Simulation summary

| compound | space group | system | method | result | experimental value |
|---|---|---|---|---|---|
| HfRuRhIn | #215 | (111) plane strained biaxially by -1.5% | GAM | strain-induced change in total energy 10.26 meV atom⁻¹; mean in-plane stress σ_∥ (positive = tensile) -5.998 GPa | - |
| zinc tin antimonide | #122 | +1.5% strain applied along the [100] axis | BEEF-vdW | volume per atom 33.7 Å³ per atom | - |
| cubic perovskite strontium metasilicate | - | (001) plane strained biaxially by -1% | GGA-PBEsol | strain-induced change in total energy 2.485 meV atom⁻¹; mean in-plane stress σ_∥ (positive = tensile) -3.799 GPa | - |
| CaH₂S₂ | #164 | - | rVV10 | single-crystal elastic constant C33 26.53 GPa; single-crystal elastic constant C44 10.87 GPa; Poisson's ratio ν_H in the Hill approximation 0.291 | - |
| Ti₃CoPd₂Ge₃ | #38 | (001) plane strained biaxially by +1% | GGA-PBEsol | average DOS within approximately ±0.2 eV of the Fermi level 0.819 states/eV per atom; strain-induced change in total energy 1.895 meV atom⁻¹; mean in-plane stress σ_∥ (positive = tensile) 2.476 GPa | - |
| As₄GeS₈ | #216 | - | vdW-DF3-opt2 | single-crystal elastic constant C44 11.47 GPa; Poisson's ratio ν_H in the Hill approximation 0.403; aggregate compressional wave velocity V_P 3.962 km/s; isotropic aggregate V_S 1.596 km/s; elastic Debye temperature θ_D 190.8 K | - |
| ordered Ta₀.₅Nb₀.₅C | #10 | P4/mmm configuration | GGA-PBEsol | average DOS within approximately ±0.4 eV of the Fermi level 0.337 states/eV per atom; energy relative to the P2/m ordering 1.388 meV atom⁻¹ | - |
| Au₂CuGa | #123 | - | GGA-PBEsol | bulk modulus B_0 150 GPa | - |
| rhombohedral elemental sulfur | - | under 0.5 GPa pressure | rev-vdW-DF2 | electron effective mass 0.73 m₀ | - |
| Co₄AgNi | #187 | - | HSE | computed band gap E_g 0.00 eV | - |
| lithium hexafluorohafnate | #162 | - | GGA-PBEsol | volume per atom 11.0 Å³ per atom | volume = 11.06 Å³/atom (293 K, diffraction) |
| MnSeSN₃Cl₂ | #2 | - | r2SCAN+rVV10 | volume per atom 18.6 Å³ per atom | - |